Simulation summary

Calculations on CoNi4Si3Y2 (P-4m2, no. 115) (at 2 GPa) with PBEsol yield a calculated band-gap energy of 0.00 eV.
With HSE06, we obtain for CRuY2Zn (P4/mmm, no. 123) (biaxially strained by +1% in the (100) plane) a calculated band-gap energy of 0.00 eV.
With MS-PBEl, we obtain for Ti5W (Amm2, no. 38) a DOS within ~0.2 eV of EF of 1.376 states/eV per atom.
Calculations on Au2CrNi (I-4m2, no. 119) (lattice fixed to that of CrPt2Ni) with TASK yield a DOS within ~0.4 eV of EF of 0.727 states/eV per atom and a largest local spin magnetic moment μ_spin of 3.739 μ_B.
With SevenNet-0 (machine-learned potential), we obtain for K2NbS4V (P-6m2, no. 187) a lowest optical phonon frequency at Γ (imaginary shown as negative) of 49.15 1/cm.
Calculations on ordered YAs0.5Sb0.5 (P3m1, no. 156) with PET-MAD-S 1.6 (machine-learned potential) yield an average volume per atom of 27.7 Å3/atom.
Calculations on lutetium tantalate (I4_1/a, no. 88) (at 20 GPa) with r²SCAN yield an average electron effective mass of 1.99 m_0.
Calculations on Cu2Ni7 (P-31m, no. 162) with PBEsol yield a unit-cell edge length a of 4.262 Å, a cell parameter along the c axis of 6.041 Å, a density of 9.398 g/cc, a nearest-neighbor distance averaged over all atoms of 2.445 Å, a minimum first-shell distance around Ni of 2.436 Å and a d_max from Ni to its first coordination shell of 2.478 Å.
Calculations on InNZr3 (Pm-3m, no. 221) (ε_[001] = -2%, uniaxial) with r²SCAN yield an average volume per atom of 18.4 Å3/atom.
In the lab, Gd2O3 (Ia-3) shows a volume of 15.70 Å³/atom (diffraction). Calculations on B-type gadolinium oxide with MACE-MPA-0 (machine-learned potential) yield an average volume per atom of 14.8 Å3/atom.
Calculations on O6SnSrZr2 (R3, no. 146) (at 8 GPa) with HSE06+BSE yield a binding energy Eb of the lowest-energy direct exciton of 0.444 eV, an energy of the first bright exciton of 3.493 eV and a real part of the complex refractive index at 589 nm with excitonic effects of 2.394.
With r2SCAN+D3(BJ), we obtain for COTe (R3m, no. 160) a calculated minimum direct band gap of 3.341 eV.